DFT results

Crystal & Space group & Case & Functional & Volume [Å³/atom] & measured \\
\hline
In$_{3}$Ga$_{2}$AlP$_{6}$ & Cm & uniaxially strained by +2% along [100] & GFN1-xTB (tight binding) & 24.2 & - \\
gamma-CuBr & F$\bar{4}$3m & uniaxially strained by -0.8% along [110] & GFN1-xTB (tight binding) & 24.5 & unstrained CuBr (F-43m): volume = 23.09 Å³/atom (diffraction) \\
KCu$_{3}$MnS$_{4}$ & P$\bar{4}$3m & - & MACE-MPA-0 (machine-learned potential) & 21.2 & - \\
Zr$_{3}$HfO$_{8}$ & Pmm2 & - & MACE-MPA-0 (machine-learned potential) & 11.7 & - \\
SiO$_{2}$ & P6$_{2}$22 & (0001)-plane biaxial strain: +0.5% & non-SCC DFTB (tight binding) & 13.1 & unstrained SiO2 (P6222): volume = 13.23 Å³/atom (diffraction) \\
LaIr3 & R-3m & at 12 GPa & PET-OMat-S (machine-learned potential) & 17.7 & - \\
SnGeSi2O8 & Pm & - & GGA-PBE & 9.5 & - \\
CdHgZn$_{2}$S$_{4}$ & P3m1 & at a pressure of 2 GPa & Stillinger-Weber (force field) & 21.7 & - \\
Ta3Nb3C2As4 & P-3m1 & - & MACE-MPA-0 (machine-learned potential) & 15.5 & - \\
VSnSe$_{4}$ & P$\bar{3}$m1 & (0001)-plane biaxial strain: +1.5% & PBE+D3(BJ) & 22.7 & - \\
HfZrNbN$_{3}$ & P$\bar{3}$m1 & (0001)-plane biaxial strain: +1.5% & PET-OMat-S (machine-learned potential) & 11.8 & - \\
FeNiB & Ima2 & - & PET-OMat-S (machine-learned potential) & 8.9 & - \\